First-principles data

Crystal	Symmetry	System	measured	Method	Remark	Result
rubidium silver rhodium hydride (Rb2AgRhH6)	P-3m1	-3% equibiaxial strain in (0001)	-	r²SCAN+D3(BJ)-ATM	-	computed energy gap 2.7 eV
intermetallic CaZrIr2	P4/mmm	-3% equibiaxial strain in (001)	-	r2SCAN	without LO-TO splitting	highest optical phonon frequency at Γ 255 1/cm
wurtzite GaSb	-	-	-	PBEsol	-	average volume per atom 28 Å³/atom
MnSF	P3m1	-	-	HSE06	not the ground state	electronic density of states near the Fermi level (within about 0.2 eV) 0.216 states/eV per atom; spin polarization near the Fermi level 100 %; largest local magnetic moment (spin contribution) 4.088 μ_B
strontium calcium indium oxide (Sr2CaInO)	P4/mmm	-	-	MACE-MPA-0 (machine-learned potential)	-	Hill-averaged shear modulus GH 28.74 GPa; Hill-averaged Young's modulus 70.32 GPa; single-crystal elastic constant C11 68.16 GPa; single-crystal elastic constant C12 24.35 GPa; single-crystal elastic constant C13 32.66 GPa; single-crystal elastic constant C33 66.26 GPa
Ti2V2C3N	Cmmm	-	Ti2V2C3N (alloy, Fm-3m): Young's modulus 450 GPa (sound velocity), Poisson's ratio 0.2 (sound velocity)	PET-MAD-S 1.6 (machine-learned potential)	-	Hill-averaged shear modulus GH 166.4 GPa; Hill-averaged Young's modulus 402.5 GPa; ν_VRH 0.209; isotropic aggregate VP 9.162 km/s; S-wave velocity of the polycrystalline material 5.558 km/s; elastic Debye temperature θD 862.1 K
magnesium silicide (Mg2Si)	Fm-3m	-	volume 21.22 Å³/atom (diffraction)	r2SCAN	-	average volume per atom 21 Å³/atom
zirconium tin selenide (ZrSn2Se6)	P-3m1	lattice parameters set to ZrPt2Se6 values	-	rVV10	without LO-TO splitting	highest optical phonon frequency at Γ 249 1/cm